1. monoclinic Ga2Na2S3Se (Pm, No. 6): PET-MAD-S 1.6 (machine-learned potential) (remark: doubtful: it relaxed to a cell whose proportions differ from the given one's by over 8%; without LO-TO splitting) highest phonon wavenumber at q = 0 (without LO–TO splitting) 497 cm⁻¹
2. orthorhombic MoW2Si6 (C222, No. 21): PET-OMAD-S (machine-learned potential) (remark: without LO-TO splitting) highest phonon wavenumber at q = 0 (without LO–TO splitting) 411 cm⁻¹
3. orthorhombic Al8As7P (Pmm2, No. 25): PET-OMat-S (machine-learned potential) (remark: without LO-TO splitting) highest phonon wavenumber at q = 0 (without LO–TO splitting) 411 cm⁻¹
4. rhombohedral SbAlSe2Te (R3m, No. 160): PBE+D3(BJ) (remark: without LO-TO splitting) highest phonon wavenumber at q = 0 (without LO–TO splitting) 303 cm⁻¹
5. gallium monosulfide, 2D slab: r2SCAN meta-GGA (remark: without LO-TO splitting) highest phonon wavenumber at q = 0 (without LO–TO splitting) 365 cm⁻¹
6. orthorhombic NbTa3C4 (Pmm2, No. 25): PET-OMat-S (machine-learned potential) (remark: without LO-TO splitting) highest phonon wavenumber at q = 0 (without LO–TO splitting) 663 cm⁻¹
7. LiAgIn2Se4 (I-4): DFT (PBEsol) (remark: without LO-TO splitting) highest phonon wavenumber at q = 0 (without LO–TO splitting) 334 cm⁻¹
8. TaNbSi4 (P2): PET-MAD-S 1.6 (machine-learned potential) (remark: without LO-TO splitting) highest phonon wavenumber at q = 0 (without LO–TO splitting) 390 cm⁻¹
9. cubic RuAgPd2 (Fm-3m, No. 225): DFT (PBEsol) (remark: without LO-TO splitting) highest phonon wavenumber at q = 0 (without LO–TO splitting) 193 cm⁻¹
10. tetragonal GaScN2O8 (P-4, No. 81): revPBE (remark: without LO-TO splitting) highest phonon wavenumber at q = 0 (without LO–TO splitting) 968 cm⁻¹
11. Fe3Sn (Pm-3m): r2SCAN meta-GGA (remark: without LO-TO splitting) highest phonon wavenumber at q = 0 (without LO–TO splitting) 266 cm⁻¹
12. wurtzite indium mononitride (P6_3mc, No. 186), pressurized to 4.5 GPa: GFN1-xTB (tight binding) (remark: without LO-TO splitting) highest phonon wavenumber at q = 0 (without LO–TO splitting) 457 cm⁻¹ [measured: InN (F-43m): highest zone-centre phonon 457 cm⁻¹ (film, Raman scattering)]